Compound; Space group; Case; Theory; Result; measured
YFe4Pt2; P4_2/mnm; double counting: fixed, kelvin: 600; PBEsol+DMFT at 600 K with a fixed double counting, paramagnetic; "paramagnet's gap by DMFT 0.0 eV; paramagnet's largest lasting local moment along one axis by DMFT 2.4 μB; largest instantaneous local moment along one axis by DMFT 2.68 μB"; -
CaMoF6; R-3; -; r2SCAN+U; "density 3.18 g/cm³; energy above competing phases -32 meV/atom"; -
BaSi(PO4)2; C2/m; -; HSE06; volume 13 Å³/atom; -
CaBe2N2; I4/mcm; -; r2SCAN+rVV10; volume 11 Å³/atom; -
CsRbV2F6; P-6m2; -; r²SCAN; energy of formation -3.0 eV/atom; -
NaMnTiI7; Cmc21; -; PBE; "density 2.75 g/cm³; energy above competing phases 69 meV/atom; cohesive energy 2.65 eV/atom"; -
Ba2BiInSe5; Cmc2_1; -; PBE; volume 31 Å³/atom; volume 30.29 Å³/atom (293 K, diffraction)
O3-NaRhO2; R-3m; -; r2SCAN+rVV10; volume 11 Å³/atom; volume 10.75 Å³/atom (diffraction)
silicon nitride; Cmc2_1; -; r²SCAN; "density 2.96 g/cm³; energy above competing phases 423 meV/atom; cohesive energy 5.60 eV/atom"; Si3N4 (hexagonal): density 3.2 g/cm³ (293 K), cohesive energy 5.93 eV per atom (atomization energy from thermochemical data at 298 K)
Hf3Rh2C2; I4/mmm; -; r²SCAN; "density 12.83 g/cm³; energy above competing phases 31 meV/atom; cohesive energy 7.43 eV/atom; states at Fermi level 0.19 per eV per atom"; -
GdReC2; P6_3/mmc; -; r²SCAN; volume 12 Å³/atom; -
USbN; I4/mmm; -; r2SCAN+rVV10; energy of formation -1.2 eV/atom; -
K2AlCrF6; Fm-3m; -; r2SCAN+U; calculated band gap 0.1 eV; -
MnCrF4; I41md; -; r2SCAN+U; calculated band gap 1.3 eV; -
K2NaMoF6; I4/m; -; PBE; energy of formation -2.6 eV/atom; -
HfOsAl2; Fm-3m; -; r²SCAN; "density 11.25 g/cm³; cohesive energy 5.74 eV/atom; states at Fermi level 0.44 per eV per atom"; -
PdGeTeO6; P312; -; r²SCAN; energy of formation -1.1 eV/atom; -
SmZn2Al2; I4/mmm; -; PBEsol; energy to lift an f electron into the empty bands, in the Hubbard-I limit 5.6 eV; -
LuZnAl; R-3m; -; r²SCAN; volume 18 Å³/atom; -
NaFeF3; R-3; -; HSE06; calculated least direct gap 3.86 eV; -
VSi2O6; C2/m; -; r2SCAN+rVV10; energy of formation -2.9 eV/atom; -
Fe3Co2Ni9P7; P-6; -; PBEsol; "density 7.53 g/cm³; states at Fermi level 0.48 per eV per atom"; -
LaRhZn2; R-3m; no spin; r²SCAN; energy of formation -0.5 eV/atom; -
KB2PO6; P2_1; -; HSE06; calculated least direct gap 7.82 eV; -
SrAuBi; F-43m; -; r²SCAN; "density 9.02 g/cm³; energy above competing phases 44 meV/atom; cohesive energy 3.30 eV/atom; states at Fermi level 0.072 per eV per atom"; -
HoNi2Si2; I4/mmm; -; r²SCAN; volume 15 Å³/atom; volume 14.77 Å³/atom (diffraction)
Ta2BSe2; P6_3/mmc; -; r2SCAN+rVV10; volume 19 Å³/atom; -
NaPbF3; P6_3; -; HSE06+D3; volume 16 Å³/atom; -
Rb2CuP; Cmcm; -; HSE06; calculated band gap 1.8 eV; -
Co2PtBe2; I4/mmm; transition: Curie; r²SCAN; "energy of disordered spins above the order 193 meV per spin; share of their size that disordered spins keep 88 %; change of pressure as the spins disorder 1.3 GPa"; -
RePdPt7Pb; I4/mmm; -; the learned potential PET-MAD, at its own relaxed structure and not DFT's; "volume in a learned potential, at its own relaxed structure 15.96 Å³ per atom; formation energy in a learned potential, at its own relaxed structures -0.067 eV per atom; energy above rivals in a learned potential, at its own relaxed structures 65 meV per atom"; -
CoFe2V3O8; R-3m; -; r²SCAN; energy of formation -2.1 eV/atom; -